Calculated properties

According to DFT (PBE), LiBiS3 (space group R-3c) has a volume of 23.2 Å³ per atom.
At the r2SCAN meta-GGA level, tetragonal Hf3Nb2Se10 (space group #139) shows a volume of 22.5 Å³ per atom.
According to r2SCAN meta-GGA, rhombohedral ordered Cd0.5Zn0.5O (space group #160) has a theoretical band gap of 0.24 eV.
At the PET-MAD-S 1.6 (machine-learned potential) level, cubic RuRhAl2 (space group #225) shows an energy relative to the P2/m structure of 0.60 meV/atom.
At the r2SCAN meta-GGA level, monoclinic Sc3In3AlN7 (space group #8) ((001) biaxial strain, ε∥ = +3%, ε⊥ = 0) shows a mean distance to the nearest neighbour of 2.241 Å, a shortest distance from Al to its first shell of neighbours of 2.137 Å and a longest distance from Al to its first shell of neighbours of 2.248 Å.
At the MACE-MPA-0 (machine-learned potential) level, α-AlHO2 shows a formation energy of -2.46 eV per atom. When it is measured, the formation enthalpy is -1000 kJ/mol (α, orthorhombic, 298.15 K).
According to r2SCAN meta-GGA, trigonal Ti3Nb3C4 (space group #156) has a density of states within about 0.2 eV of the Fermi level of 0.642 states/eV per atom.
According to DFT (PBE), defect chalcopyrite CdGa2Te4 (uniaxial strain ε = -1.5% along [001]) has a theoretical band gap of 1.07 eV.
At the PET-OMAD-S (machine-learned potential) level, hexagonal VMoN2 (space group #187) ((0001)-plane biaxial strain: -1.5%) shows an energy relative to the unstrained cell of 8.450 meV/atom and a mean in-plane stress, positive in tension of -10.23 GPa.
At the DFT (PBEsol) level, PbCdSSe (space group P63mc) (-2.25% uniaxial strain along [0001]) shows a theoretical band gap of 0.99 eV.
According to DFT (PBE), rhombohedral TiYLu2O6 (space group #155) has a theoretical band gap of 0.36 eV.
At the r2SCAN meta-GGA level, chalcopyrite AgInS2 shows an electron effective mass of 0.13 electron masses.
At the GW (G₀W₀@PBE) level, tetragonal ordered Ba0.5Ca0.5F2 (space group #123) (constrained to the BaSrF4 lattice) shows a theoretical band gap of 9.09 eV.
At the DFT (PBEsol) level, Ni3Al2 (space group P4/mmm) (+1.5% biaxial strain in the (001) plane) shows a density of states within about 0.2 eV of the Fermi level of 0.710 states/eV per atom, a spin polarisation near the Fermi level of -8.00 %, an energy relative to the unstrained cell of 3.111 meV/atom and a mean in-plane stress, positive in tension of 2.779 GPa.
According to r2SCAN meta-GGA, trigonal TiMo3CN3 (space group #156) ((11-20)-plane biaxial strain: -1.5%) has a lattice constant a of 2.855 Å, a lattice constant c of 22.13 Å, a density of 8.181 g/cm³, a mean distance to the nearest neighbour of 2.127 Å, a shortest distance from C to its first shell of neighbours of 2.130 Å and a longest distance from C to its first shell of neighbours of 2.182 Å.
At the DFT-LDA level, Y3Sc2InN6 (space group Cm) (-2.25% biaxial strain in the (010) plane) shows an electron effective mass of 0.34 electron masses.
According to DFT (PBEsol), a 2D sheet of GeSe2 has a mean in-plane Young's modulus of the sheet of 50.04 N/m.
At the DFT (PBEsol) level, tetragonal Au (space group #139) shows a lattice constant a of 3.455 Å, a lattice constant c of 2.873 Å, a density of 19.07 g/cm³ and a mean distance to the nearest neighbour of 2.834 Å. When Au (Fm-3m) is measured, the density is 19.3 g/cm³ (pure).
At the PET-OMAD-S+D3(BJ) (machine-learned potential) level, tetragonal Ga2AlAs3 (space group #119) shows a bulk modulus of 70 GPa.
According to RPBE, rhombohedral AgGaAl (space group #166) (remark: doubtful: it includes the strain energy of another functional's geometry) has a formation energy of 0.12 eV per atom.
At the PBE+D3(BJ) level, AgLiS (space group Cmcm) (+2% biaxial strain in the (010) plane, other dimensions held) shows an energy relative to the unstrained cell of 2.431 meV/atom and a mean in-plane stress, positive in tension of 1.131 GPa.
According to DFT (PBE), BaTiS2H2 (space group Pmm2) has a hole mass (harmonic mean over directions) of 0.315 m_e.
According to vdW-DF-C09, rutile IrO2 ((001)-plane biaxial strain: +1.5%) has a lowest optical phonon at the zone centre (negative if imaginary) of 162.8 cm⁻¹.
According to MACE-MPA-0 (machine-learned potential), WC-type ZrTe ((0001)-plane biaxial strain: +1.5%) has a lowest optical phonon at the zone centre (negative if imaginary) of 169.2 cm⁻¹.
At the r2SCAN meta-GGA level, MnS (space group I-4m2) (remark: doubtful) shows an electron effective mass of 1.47 electron masses.
According to DFT (PBE), CuPt-ordered GaAs0.5Sb0.5 has a volume of 26.9 Å³ per atom.
At the PET-OMAD-S (machine-learned potential) level, W5GeSi9 (space group Imm2) shows a lowest optical phonon at the zone centre (negative if imaginary) of 122.2 cm⁻¹.
At the optB88-vdW level, hexagonal ordered Ge1.5Si1.5N4 (space group #174) shows an electron effective mass of 0.36 electron masses.
At the PET-OMAD-S (machine-learned potential) level, orthorhombic TiSi (space group #65) ((001)-plane biaxial strain: +3%) shows a volume of 14.6 Å³ per atom.
According to r2SCAN meta-GGA, HfTi3O8 (space group Immm) (+3.6% biaxial strain in the (001) plane) (remark: doubtful) has an energy relative to the unstrained cell of 50.09 meV/atom.
According to GW (G₀W₀@PBE), tetragonal ordered GaP0.25As0.75 (space group #115) has a theoretical smallest direct gap of 1.567 eV. Measurements on GaP0.25As0.75 (alloy, F-43m) find a band gap of 1.72 eV (film, photoluminescence).
According to LAK, Co4HfZrSi4 (space group Cmmm) (at 10 GPa) has a density of states within about 0.2 eV of the Fermi level of 0.382 states/eV per atom.